Simulation summary

Task: estimate the r2SCAN+D3(BJ) result for triclinic C$_7$H$_6$FN$_3$O$_4$S$_2$ (No. 1) (-1.2% biaxial strain parallel to (001)) (remark: doubtful: the cell isn't fully relaxed).
Answer: volume 10.8 Å³ per atom

Task: estimate the optB88-vdW result for triclinic CuBiS (No. 1).
Answer: volume 24.8 Å³ per atom

Task: estimate the HISS result for cubic W$_3$Au (No. 223) (-1.6% [111] uniaxial strain).
Answer: volume 15.8 Å³ per atom

Task: estimate the PET-MAD-S 1.6 (machine-learned potential) result for monoclinic Mg$_3$Sn$_3$Se$_2$Te$_4$ (No. 12).
Answer: volume 27.9 Å³ per atom

Q: What does r²SCAN give for monoclinic Cu$_3$AsS$_4$ (No. 7)?
A: The volume is 18.3 Å³ per atom.
In experiments on Cu3AsS4 (Pmn21), the volume is 18.37 Å³/atom (diffraction).

Q: What does SevenNet-0 (machine-learned potential) give for cubic Zr$_3$As$_4$ (No. 220)?
A: The volume is 19.7 Å³ per atom.

Q: What does PBEsol give for hexagonal YbRu$_3$B$_2$ (No. 191)?
A: The volume is 12.8 Å³ per atom.
Measurements on it find a volume of 12.89 Å³/atom (diffraction).

Task: estimate the r²SCAN result for Y2Sc2O (P4/mmm) (at 4 GPa).
Answer: volume 20.8 Å³ per atom

Task: estimate the PET-OMat-S (machine-learned potential) result for orthorhombic ZrPd$_7$Pt (No. 44).
Answer: volume 15.8 Å³ per atom

Q: What does MACE-MPA-0 (machine-learned potential) give for tetragonal ZrNiGe$_4$ (No. 123) (+2% biaxial strain parallel to (001)) (remark: doubtful: it relaxed to a cell whose proportions differ from the given one's by over 8%)?
A: The volume is 18.9 Å³ per atom.

Q: What does MACE-MPA-0 (machine-learned potential) give for tetragonal Mg$_5$FeNi$_2$O$_8$ (No. 123) (remark: not the ground state)?
A: The volume is 9.8 Å³ per atom.

Task: estimate the rVV10 result for rhombohedral Ti$_2$Se$_3$ (No. 166).
Answer: volume 21.2 Å³ per atom